Simulation summary

r2SCAN gives the (11-20) surface of InAl3P3Sb in R3m (8.1 Å film) an ionization energy of 5.4 eV. r2SCAN gives neutral interstitial H (H_i) in ordered Cd0.4Zn0.6Te in #8 (30-atom cell) (remark: doubtful: two programs disagree under PBEsol) a largest spin moment on one atom of 0.409 μB. r²SCAN+rVV10 predicts that Sr substituting for Ca in Ca2CoTeO6 in P21/c (1 in 8) has a net spin moment of the cell of 12 μB and a largest spin moment on one atom of 2.635 μB. r2SCAN predicts that a neutral Ge-on-Te antisite (site 2 of 2) in Y8GaGe3Te4 in R-3m (32-atom cell) has a mean outward shift of the defect site's first shell of neighbours of -0.151 Å and a largest shift of a host atom of 0.162 Å. r2SCAN predicts that Co1 Zr2 in #140 has a density of 7.273 g/cm³, a mean distance to the nearest neighbour of 2.708 Å, a lattice constant a of 6.295 Å, a lattice constant c of 5.563 Å and a mean distance from Zr to its 15 nearest neighbours of 3.164 Å. Measurements on it find a = 6.364, c = 5.518 Å (diffraction). PBEsol predicts that the (11-20) facet of Pb1 Se2 Sn2 Te1 in #156 (6.5 Å film) has a surface energy of 0.4 J/m². r2SCAN predicts that the (0001) facet of B1 La2 Pd6 in #164 (21.2 Å film) has a mean distance to the nearest neighbour of 2.329 Å, a distance between the film's outermost nuclei of 18.93 Å and a shortest distance between two atoms of 2.122 Å. PBEsol predicts that a W atom occupying a Nb lattice site (W_Nb) in Nb1 Si4 Ti1 in #12 (25% W) has a density of states within about 0.4 eV of the Fermi level of 0.430 states/eV per atom. HSE06 predicts that a Rh atom occupying a Co lattice site (Rh_Co) in Co2 Cu3 Hf3 in #157 (1 in 6) has a substitution energy of -1.5 eV. r2SCAN gives ordered Zn0.75Hg0.25S in #186 an electron effective mass of 0.17 electron masses. HSE06 predicts that a W atom occupying a Mo lattice site (W_Mo) (site 2 of 2) in As3 K2 Mo3 in #187 (1 in 12) (remark: doubtful: the cell isn't fully relaxed) has a substitution energy of 0.4 eV. HSE06 gives N1 P1 Ti3 in #63 a density of states within about 0.2 eV of the Fermi level of 0.320 states/eV per atom. HSEsol+SOC predicts that the (001) facet of Ge1 Ir1 La1 in #198 (6.5 Å film) has a work function of 3.5 eV. vdW-DF-cx gives Ga1 Ni2 Y2 in #71 a density of states within about 0.2 eV of the Fermi level of 0.730 states/eV per atom. r2SCAN gives a N atom occupying an O lattice site (N_O) in O6 Os1 Sr2 Ti1 in #225 (1 in 18) a substitution energy of 3.0 eV. PBEsol+D3 predicts that ordered Mg0.5Hg0.5Se0.25S0.75 in #6 (remark: doubtful: it includes the strain energy of another functional's geometry) has an energy of mixing from MgHgSe2 and MgHgS2 in the Pmn21 structure of 13.87 meV/atom.